{"formula": "AuCo₂Zr₂", "sg": "P4/mbm, no. 127", "case": "(100) surface plane, d_slab = 10.3 Å", "xc": "DFT (PBEsol)", "surface energy [J/m²]": 2.2}
{"formula": "MgIn2P2", "sg": "P63/mmc", "case": "(10-10) surface, 13.6 Å film", "xc": "hybrid DFT (HSE06)", "work function [eV]": 5.1}
{"formula": "Cr3Si-type RhNb₃", "case": "Ti at the Nb position, 1 out of 24", "xc": "DFT (PBEsol)", "density of states within about 0.4 eV of the Fermi level [states/eV per atom]": 0.888}
{"formula": "CdPb₃SeTe₃", "sg": "Amm2, no. 38", "xc": "r2SCAN+rVV10", "formation energy [eV per atom]": -0.5}
{"formula": "FeZr₂Sc", "sg": "Pnma, no. 62", "case": "(100) surface plane, d_slab = 9.4 Å", "xc": "DFT (PBEsol)", "density of states within about 0.2 eV of the Fermi level [states/eV per atom]": 1.245}
{"formula": "AuK₂Cs₃As₂", "sg": "R3̄m, no. 166", "xc": "N12", "mean electron effective mass [electron masses]": 0.19}
{"formula": "Ge", "sg": "C2/m, no. 12", "xc": "DFT (PBEsol)", "density of states within about 0.4 eV of the Fermi level [states/eV per atom]": 0.463}
{"formula": "In₅Cl₃I₂", "sg": "C2/m, no. 12", "case": "(010) surface plane, d_slab = 7.2 Å", "xc": "hybrid DFT (HSE06)", "remark": "doubtful: the cell's symmetry or starting geometry may have kept it from a lower structure", "mean distance to the nearest neighbour [Å]": 2.887, "distance between the film's outermost nuclei [Å]": 6.404, "shortest distance between two atoms [Å]": 2.661}
{"formula": "SnGe₆Se₃Te₄", "sg": "Cm, no. 8", "xc": "hybrid DFT (HSE06)", "theoretical widest gap near the Fermi level [eV]": 0.716, "theoretical gap between filled and empty levels [eV]": 0.716}
{"formula": "Al₃IrSc₄", "sg": "Pmmm, no. 47", "case": "neutral Sc vacancy (next to 6 Al, 2 Ir and 6 Sc), calculated in a cell of 32 atoms", "xc": "MS-B86bl", "density of states within about 0.4 eV of the Fermi level [states/eV per atom]": 0.438}
{"formula": "RhTa₂Zr₂", "sg": "I4/mmm, no. 139", "case": "(110) surface plane, d_slab = 7.0 Å", "xc": "hybrid DFT (HSE06)", "work function [eV]": 4.2}
{"formula": "Ta4MoWO12", "sg": "C2/m", "xc": "hybrid DFT (HSE06)", "largest spin moment on one atom [μB]": 2.013}
{"formula": "NiAs-type VS", "xc": "PET-OMat-S (machine-learned potential)", "volume [Å³ per atom]": 13, "observed": "volume = 14.21 Å³/atom (diffraction)"}
{"formula": "A15 PdV₃", "sg": "Pm3̄n, no. 223", "xc": "r2SCAN+SOC", "density of states within about 0.4 eV of the Fermi level [states/eV per atom]": 1.258}
{"formula": "TiSiC₂", "sg": "P3m1, no. 156", "case": "(112̄0) surface plane, d_slab = 4.9 Å", "xc": "WC", "theoretical smallest direct gap [eV]": 0.469}
{"formula": "Sn₂AgAu₃", "sg": "Cmcm, no. 63", "case": "(100) surface plane, d_slab = 12.0 Å", "xc": "vdW-DF3-opt2", "density of states within about 0.2 eV of the Fermi level [states/eV per atom]": 0.320}
{"formula": "YSc2H3I6", "sg": "Cm", "xc": "DFT (r2SCAN)", "remark": "doubtful: it includes the strain energy of another functional's geometry", "formation energy [eV per atom]": -1.3}
{"formula": "Zr5Sn3Si", "sg": "P63/mcm", "case": "In substituting for Sn, 1 in 12", "xc": "hybrid DFT (HSE06)", "remark": "doubtful: it includes the strain energy of another functional's geometry", "substitution energy [eV]": 0.8}
{"formula": "La2YLuO6", "sg": "R3", "xc": "DFT (r2SCAN)", "lattice constant a [Å]": 5.940, "lattice constant c [Å]": 15.48}
{"formula": "NbVO₄", "sg": "I4₁/a, no. 88", "xc": "r2SCAN+D3(BJ)-ATM", "net magnetic moment [μB per atom]": 0.3}
{"formula": "GeSiN₂O", "sg": "Pc, no. 7", "case": "Se at the O position (next to 1 Ge and 1 Si), 1 out of 8", "xc": "DFT (LDA)", "remark": "doubtful: it includes the strain energy of another functional's geometry", "substitution energy [eV]": 5.0}
{"formula": "zircon-type ZrSiO₄", "case": "Se at the Si position, 1 out of 6", "xc": "hybrid DFT (HSE06)", "remark": "doubtful: it includes the strain energy of another functional's geometry", "substitution energy [eV]": 8.7}
{"formula": "Sr₂OTe", "sg": "P4/nmm, no. 129", "case": "I at the Te position, 1 out of 8", "xc": "DFT (r2SCAN)", "lattice constant a [Å]": 4.786, "lattice constant c [Å]": 9.493, "mean distance from the doped site to its 14 nearest neighbours [Å]": 3.754, "change in volume per atom [%]": -0.231}
{"formula": "Hf₃C₂N", "sg": "P3̄m1, no. 164", "case": "(101̄0) surface plane, d_slab = 11.2 Å", "xc": "DFT (r2SCAN)", "density of states within about 0.2 eV of the Fermi level [states/eV per atom]": 0.299}